DFT results

Crystal & Symmetry & System & Theory & Remark & Result & measured \\
\hline
V$_{2}$Ta$_{3}$ & R-3m, #166 & - & MACE-MPA-0 (machine-learned potential) & - & second-order elastic constant C$_{44}$ 49.04 GPa; Hill-averaged Poisson ratio 0.391; aggregate compressional wave velocity V$_{P}$ 4.247 km s⁻¹; shear sound speed (polycrystalline) 1.795 km s⁻¹; Debye temperature from elastic constants 238.1 K & - \\
wurtzite-derived Mg$_{2}$SbN$_{3}$ & Cmc2$_{1}$, #36 & -1.6% uniaxial deformation along [001] & PET-OMat-S (machine-learned potential) & - & volume per atom 13.8 Å³/atom & - \\
B3N2As & I-4m2 & -3.6% uniaxial strain along [001], other dimensions held & DSH & - & calculated energy band gap 1.77 eV & - \\
HfZrAuAg & P4mm, #99 & - & PET-MAD-S 1.6 (machine-learned potential) & - & B$_{0}$ 116 GPa & - \\
scheelite-type strontium molybdate(VI) & I4$_{1}$/a, #88 & biaxial ε$_{∥}$ = +3%, (100) plane & PET-MAD-S 1.6 (machine-learned potential) & - & volume per atom 15.0 Å³/atom & unstrained SrMoO4 (I41/a): volume = 14.55 Å³/atom (diffraction) \\
La$_{3}$BiS$_{3}$ & C2/m, #12 & - & AM05 & doubtful: it includes the strain energy of another functional's geometry & E$_{form}$ -1.74 eV per atom & - \\
ordered InP$_{0.75}$Sb$_{0.25}$ & Pmm2, #25 & with the lattice vectors of In$_{4}$As$_{3}$Sb & GFN1-xTB (tight binding) & - & lowest optical-branch frequency at the BZ center (negative for an imaginary mode) 22.30 cm^-1 & - \\
AgNCO & Cmcm & +1.6% biaxial strain in the (010) plane & r2SCAN+D3(BJ) & - & a-axis length 3.751 Å; unit cell dimension b 10.80 Å; lattice constant c 5.918 Å; mass density 4.151 g/cm^3; mean nearest-neighbour distance 1.434 Å; minimum first-shell distance around N 1.176 Å & AgNCO (Cmcm): a = 3.88, b = 10.752, c = 5.804 Å (crystal structure redetermination, on the paper's own axes); unstrained AgNCO (orthorhombic, Cmcm): density = 4.107 g/cm³ (single crystal, X-ray density, X-ray diffraction) \\